Crystal & Space group & Case & Functional & Remark & Volume [Å³/atom] & experiment \\
\hline
Ga3AlN4 (gallium aluminum nitride) & P3m1 & - & PET-OMat-S (machine-learned potential) & - & 11 & - \\
PbF2 & Fm-3m & at 2.5 GPa & PBE+D3(BJ) & - & 17 & PbF2 (Fm-3m) at ambient pressure: volume 17.46 Å³/atom (diffraction) \\
Cs & Im-3m & - & DFT (PBEsol) & - & 108 & volume 111.66 Å³/atom (78 K, diffraction) \\
MnSc3BC3 & Cm & - & SevenNet-0 (machine-learned potential) & - & 12 & - \\
PdNiSi2 (palladium nickel silicide) & Pmn2_1 & ε_biax = -3.6% in the (010) plane & PET-OMAD-S (machine-learned potential) & - & 13 & - \\
Ta3NbS10 (tantalum niobium sulfide) & Pmm2 & - & DFT (PBE) & - & 23 & - \\
Sr3O2Se & P-3m1 & - & WC & - & 21 & - \\
WCrO4 (tungsten chromium oxide) & Cmmm & - & PBE+U & - & 11 & - \\
InGa3N4 (indium gallium nitride) & Amm2 & - & PET-OMat-S (machine-learned potential) & - & 13 & - \\
AgCs2SbCl6 double perovskite & - & ε_biax = +3% in the (001) plane & PET-OMat-S (machine-learned potential) & - & 33 & unstrained AgCs2SbCl6 (Fm-3m): volume 30.32 Å³/atom (213 K, diffraction) \\
Mn-Pt-Ni compound Mn2PtNi & Pmmm & - & DFT (PBEsol) & - & 13 & - \\
AlB2-type CrB2 & - & - & DFT (PBEsol) & not the ground state & 7 & volume 7.82 Å³/atom (diffraction) \\
SnSi3 (tin silicide) & P-4m2 & - & DFT (PBE) & - & 24 & - \\
Sn5SbAs6 & Cm & +0.5% biaxial strain in the (100) plane & PET-OMAD-S (machine-learned potential) & - & 25 & - \\
Li4SbTaO6 & C2 & - & DFT (PBE) & - & 11 & - \\
Sb2S3 & R-3m & ε_biax = -1% in the (0001) plane & PBE+D3(BJ) & - & 23 & unstrained Sb2S3 (Pnma): volume 24.16 Å³/atom (diffraction) \\